{"compound": "Al2S3 (aluminium sulfide)", "space_group": "R-3c", "system": "electron transport", "method": "r2SCAN+SOC", "Seebeck coefficient at 300 K (doping 1e+18 per cm³) [μV/K]": -461, "Seebeck coefficient at 300 K (doping 1e+19 per cm³) [μV/K]": -266, "Seebeck coefficient at 300 K (doping 1e+20 per cm³) [μV/K]": -100, "Seebeck coefficient at 300 K (doping 1e+21 per cm³) [μV/K]": -30}
{"compound": "GdLa7O12", "space_group": "I2_12_12_1", "method": "r²SCAN", "rms displacement at 298 K (La, a) [Å]": 0.072, "rms displacement at 298 K (La, b) [Å]": 0.072, "rms displacement at 298 K (La, c) [Å]": 0.072, "rms displacement at 298 K (Gd, a) [Å]": 0.068, "rms displacement at 298 K (Gd, b) [Å]": 0.070, "rms displacement at 298 K (Gd, c) [Å]": 0.069}
{"compound": "Mg(XeF2)2(AsF6)2", "space_group": "Pbam", "method": "HSE", "electronic permittivity": 2.06, "refractive index": 1.44, "birefringence": 0.108, "reflectance below the gap": 0.032, "electronic polarisability [Å³ per formula unit]": 20.7}
{"compound": "Al7Au3Er", "space_group": "R-3c", "method": "r²SCAN", "rms displacement along one axis at 0 K (Er) [Å]": 0.034, "rms displacement along one axis at 0 K (Au) [Å]": 0.031, "rms displacement along one axis at 0 K (Al) [Å]": 0.052}
{"compound": "RbFeF4 (rubidium tetrafluoroferrate(III))", "space_group": "P4/mmm", "method": "r2SCAN+U", "remark": "has imaginary modes", "most imaginary phonon frequency [cm-1]": -87, "highest phonon frequency [cm-1]": 632, "highest longitudinal phonon frequency at gamma [cm-1]": 610}
{"compound": "FeMnSe2", "space_group": "P-4m2", "method": "r2SCAN+rVV10", "mean on site force constant (Mn) [N/m]": 132, "mean on site force constant (Fe) [N/m]": 117, "mean on site force constant (Se) [N/m]": 122}
{"compound": "C8H8BF2LiN2O4", "space_group": "P2_1/m", "system": "electron transport", "method": "r2SCAN+SOC", "remark": "The electrons are so heavy that they may hop rather than move in bands, which the calculation assumes", "Seebeck coefficient at 600 K (doping 1e+18 per cm³) [μV/K]": -768, "Seebeck coefficient at 600 K (doping 1e+19 per cm³) [μV/K]": -569, "Seebeck coefficient at 600 K (doping 1e+20 per cm³) [μV/K]": -370, "Seebeck coefficient at 600 K (doping 1e+21 per cm³) [μV/K]": -161}
{"compound": "SrGa2SnO6", "space_group": "R-3", "method": "HSE", "electronic permittivity": 3.12, "refractive index": 1.77, "birefringence": 0.168, "reflectance below the gap": 0.077, "electronic polarisability [Å³ per formula unit]": 13.8}
{"compound": "ZrBa6O8", "space_group": "Fm-3m", "system": "electron transport", "method": "r2SCAN+SOC", "Seebeck coefficient at 600 K (doping 1e+18 per cm³) [μV/K]": -590, "Seebeck coefficient at 600 K (doping 1e+19 per cm³) [μV/K]": -394, "Seebeck coefficient at 600 K (doping 1e+20 per cm³) [μV/K]": -223, "Seebeck coefficient at 600 K (doping 1e+21 per cm³) [μV/K]": -107}
{"compound": "Ru3Zr2Sb2", "space_group": "R3m", "method": "r²SCAN", "mean on site force constant (Zr) [N/m]": 196, "mean on site force constant (Ru) [N/m]": 193, "mean on site force constant (Sb) [N/m]": 184}
{"compound": "SrHg3", "space_group": "P63/mmc", "method": "r²SCAN", "phonon-limited resistivity at 300 K [μΩ cm]": 40.0}
{"compound": "BaGeB2O6", "space_group": "R-3", "method": "r²SCAN", "static dielectric constant": 9.7}
{"compound": "CoO", "space_group": "R-3m", "system": "at 300 K", "method": "r2SCAN+U", "cubic forces at classical thermal displacements percent of harmonic": 18, "four phonon percent of heat carrying phonons scattering": 9, "tunnelling percent of conductivity": 1}
{"compound": "Al4CdAs4Se", "space_group": "R3m", "method": "r2SCAN+SOC", "undoped conductivity over relaxation time (a, 900 K) [×10¹⁸ per Ω m s]": 9.7e-05, "undoped conductivity over relaxation time (c, 900 K) [×10¹⁸ per Ω m s]": 4.3e-05}
{"compound": "PbSrSiO4", "space_group": "P2_12_12_1", "method": "r²SCAN", "static dielectric constant": 16.8}
{"compound": "RhO2 (rhodium dioxide)", "space_group": "P4_2/mnm", "method": "r²SCAN", "formation energy [eV per atom]": -0.96, "measured": "formation enthalpy -244.9 kJ/mol (powder, 298.15 K, solid-state EMF cell)"}